Calculated properties

Calculations on cubic diamond (C) with SCAN yield an elastic constant C33 of 1137 GPa, an elastic constant C44 of 598 GPa and an elastic constant C66 of 598 GPa. When C (Fd-3m) is measured, the C44 is 576.6 GPa (diamond, single crystal, natural isotopic composition (13C fraction 0.01105), Brillouin scattering). With vdW-DF3-opt2, we obtain for Th3P4-type La3Se4 a volume per atom of 26.2 Å³/atom. In the lab, it shows a volume of 26.56 Å³/atom (diffraction). With MS2, we obtain for Cr2GeC MAX phase in P63/mmc a bulk modulus B of 168 GPa. As measured, it has a bulk modulus of 169 GPa (anvil cell compression). Calculations on Mg3(BO3)2 in Pnnm with HSE06 yield a theoretical band gap of 7.26 eV. With vdW-DF2, we obtain for tetragonal Mn2BaP2 in #139 a v_L of 4.35 km s⁻¹, a transverse sound velocity of 2.51 km s⁻¹ and a θ_D of 294 K. When Mn2BaP2 (I4/mmm) is measured, the Debye temperature is 348 K (ThCr2Si2-type tetragonal, single crystal, calorimetric, low-temperature heat capacity). Calculations on Cu3Mg(OH)6Cl2 in P-3m1 with r²SCAN+rVV10 yield a v_L of 5.16 km s⁻¹, a transverse sound velocity of 2.92 km s⁻¹ and a θ_D of 435 K. With BLYP, we obtain for kagome Bi5Ti3Cs a total magnetic moment per atom of 0.00 Bohr magnetons per atom. With HSE06, we obtain for CaPtO3 in Cmcm a polycrystalline shear modulus G of 82.7 GPa, a Young's modulus (isotropic average) of 214 GPa, an isotropic Poisson's ratio of 0.291, an elastic constant C11 of 392 GPa, an elastic constant C12 of 96.9 GPa and an elastic constant C13 of 63.3 GPa. Calculations on orthorhombic GdSi in #62 with LAK yield a formation energy from the elements of -0.71 eV atom⁻¹. Calculations on wurtzite GaN in #186 with RPBE yield a polycrystalline shear modulus G of 101 GPa, a Young's modulus (isotropic average) of 251 GPa, an isotropic Poisson's ratio of 0.241, an elastic constant C11 of 308 GPa, an elastic constant C12 of 103 GPa and an elastic constant C13 of 72.5 GPa. In experiments on it, the shear modulus is 121 GPa (wurtzite, single crystal, indentation), the Young's modulus is 323 GPa (single crystal, 298 K), the Poisson's ratio is 0.23 (biaxial strain, survey of literature data, x-ray lattice strain), the C11 is 390 GPa (wurtzite), the C12 is 143 GPa (wurtzite) and the C13 is 106 GPa (wurtzite, single crystal, bulk). With r²SCAN+rVV10, we obtain for scacchite (MnCl2) a unit cell dimension a of 3.659 Å and a c-axis length of 17.454 Å. Experimentally, it has a = 3.686 Å (CdCl2 type). Calculations on triclinic Ba6Al4B14O33 in #2 with r²SCAN+rVV10 yield a formation energy from the elements of -3.00 eV atom⁻¹. With r²SCAN, we obtain for monoclinic Ga2BaGe2O8 in #14 a cohesive energy of 5.15 eV atom⁻¹. Calculations on monoclinic MoF5 in #12 with HSE06 (remark: it relaxed far from the starting structure) yield a theoretical direct band gap of 2.57 eV. With vdW-DF2, we obtain for hexagonal MnHoO3 in #185 a unit cell dimension a of 6.233 Å and a c-axis length of 11.685 Å. In experiments on it, a = 6.136, c = 11.42 Å (hexagonal, LuMnO3 type, 298 K, cooled from 1100 °C, X-ray diffraction). With rVV10, we obtain for 211 MAX phase AlTi2C a v_L of 8.52 km s⁻¹, a transverse sound velocity of 5.34 km s⁻¹ and a θ_D of 725 K. Measurements on AlTi2C (P63/mmc) find a longitudinal speed of sound of 8500 m/s (211 MAX phase), a transverse speed of sound of 5400 m/s (211 MAX phase) and a Debye temperature of 732 K (polycrystal, from elastic constants, ultrasonic speeds of sound).